compound  space group  system  method  remark  result  expt.
KNa<sub>2</sub>As  Fm-3m  constrained to the KNa<sub>2</sub>Sb lattice  HSE12  -  theoretical lowest direct bandgap 0.814 eV  -
Mg<sub>3</sub>Zn<sub>2</sub>O<sub>5</sub>  R-3m  at 4 GPa  LMBJ  -  theoretical lowest direct bandgap 5.149 eV  -
Au<sub>2</sub>GeS<sub>3</sub>  Cc  -  GW (G0W0@HSE06)  -  theoretical lowest direct bandgap 1.119 eV  -
c-sodium tetraselenophosphate  -  -  ωB97X  -  theoretical lowest direct bandgap 6.970 eV  -
In<sub>2</sub>AlSb<sub>3</sub>  P3m1  constrained to the In<sub>2</sub>GaSb<sub>3</sub> lattice  HSE06 hybrid DFT  -  theoretical lowest direct bandgap 0.820 eV  -
AlInWO6  P312  (10-10) biaxial strain, ε∥ = +2%, ε⊥ = 0  HSE06 hybrid DFT  -  theoretical lowest direct bandgap 3.756 eV  -
Sc2PbTiO6  R3  +3.6% biaxial strain in the (0001) plane  HSE06 hybrid DFT  -  theoretical lowest direct bandgap 3.867 eV  -
AgHgPTe<sub>4</sub>  Pc  -  DD-RSH-CAM  -  theoretical lowest direct bandgap 1.050 eV  -
Cs<sub>2</sub>KRbAu<sub>4</sub>Se<sub>4</sub>  Imm2  uniaxial [100] strain of -2%  HSE06 hybrid DFT  -  theoretical lowest direct bandgap 2.881 eV  -
HfTiS4  C2/c  -  r2SCAN meta-GGA  -  theoretical lowest direct bandgap 0.832 eV  -
YSH  P-6m2  +1.6% (11-20) biaxial strain, out-of-plane dimension fixed  GGA-PBEsol  -  theoretical lowest direct bandgap 1.951 eV  -
post-perovskite MgGeO3  Cmcm  -  MVS  -  theoretical lowest direct bandgap 4.162 eV  MgGeO3 (Pbca): optical gap = 5.68 eV (polycrystal, 295 K, diffuse reflectance)
Al5P2As2Sb  Imm2  -  HSE06 hybrid DFT  -  theoretical lowest direct bandgap 1.726 eV  -
Sc<sub>2</sub>CF<sub>2</sub>  R-3m  (0001) biaxial strain, ε = +2.25%  HSE06+D3  -  theoretical lowest direct bandgap 2.554 eV; E(ε) − E(0) 12.35 meV atom⁻¹; mean in-plane stress σ<sub>∥</sub> (positive = tensile) 6.667 GPa  -
Sn2TaNbO7  Cm  +2% uniaxial strain along [001]  mBEEF  -  theoretical lowest direct bandgap 2.106 eV  -
Cd<sub>5</sub>STe<sub>4</sub>  R3m  -  r2SCAN meta-GGA  -  theoretical lowest direct bandgap 0.728 eV  -
zinc metasilicate (ZnSiO<sub>3</sub>)  Pm-3m  -  SCAN  -  theoretical lowest direct bandgap 1.098 eV  -
GeCu<sub>2</sub>O<sub>4</sub>  C2/c  +2.4% strain along the [100] axis, no transverse cell relaxation  r²SCAN+D3(BJ)  -  theoretical lowest direct bandgap 1.518 eV  -
Li2Ta2SeS3  P3m1  -  DD-RSH-CAM+SOC  -  theoretical lowest direct bandgap 1.564 eV  -
GaAlB<sub>2</sub>P<sub>4</sub>  Amm2  -  WC  -  theoretical lowest direct bandgap 0.663 eV  -
Rb2CaMgSb2  P-4m2  -  HSE06 hybrid DFT  -  theoretical lowest direct bandgap 1.823 eV  -
MgAg<sub>2</sub>GeTe<sub>4</sub>  I-42m  -  r²SCANh  -  theoretical lowest direct bandgap 0.871 eV  -
Zn<sub>3</sub>S<sub>2</sub>Te  P3m1  (0001) biaxial strain, ε = -1.5%  GGA-PBEsol  doubtful: the gap is so narrow that the bands may be crossed or inverted  theoretical lowest direct bandgap 0.131 eV  -
Cs<sub>4</sub>SSe  P4/mmm  -  GW (G0W0@PBEsol)  -  theoretical lowest direct bandgap 3.136 eV  -